Simulation summary

When tetragonal Cd2GeSe4 (I-4, no. 82) is calculated with HSE06, the cell volume per atom is 27 Å^3/atom. Experimentally, CuTi (P4/nmm) has a volume of 14.22 Å³/atom (diffraction). We ran r2SCAN+rVV10 on gamma-CuTi (P4/nmm, no. 129) and found that its cell volume per atom is 14 Å^3/atom. When rhombohedral sodium indate (R-3m, no. 166) is calculated with HSE06+D3, the cell volume per atom is 12 Å^3/atom. We ran r2SCAN on AgAlGeSe4 (I-4) and found that its cell volume per atom is 25 Å^3/atom. We ran r2SCAN+rVV10 on cubic Ge3P4 (P-43m, no. 215) and found that its cell volume per atom is 20 Å^3/atom. We ran HSE06 on orthorhombic MgO2Sr (Pnma, no. 62) and found that its cell volume per atom is 14 Å^3/atom. When trigonal CoGa2Se4 (P-3m1, no. 164) is calculated with r2SCAN+rVV10, the cell volume per atom is 22 Å^3/atom. Measurements on SrSb2O6 (P-31m) find a volume of 14.35 Å³/atom (294 K, diffraction). When PbSb2O6-type strontium metaantimonate is calculated with r2SCAN, the cell volume per atom is 15 Å^3/atom. Measurements on Li3MnN3Sr (R-3) find a volume of 11.82 Å³/atom (diffraction). When rhombohedral Li3MnN3Sr (R-3, no. 148) is calculated with r2SCAN, the cell volume per atom is 12 Å^3/atom. Experiment gives LiZnNbO4 (P4322) a volume of 11.09 Å³/atom (diffraction). We ran r2SCAN on tetragonal spinel lithium zinc niobate and found that its cell volume per atom is 11 Å^3/atom. When rhombohedral CrInO3 (R3c, no. 161) is calculated with r2SCAN+rVV10, the cell volume per atom is 11 Å^3/atom. When hexagonal N3Y4Zn (P6_3/mmc, no. 194) is calculated with r2SCAN, the cell volume per atom is 17 Å^3/atom.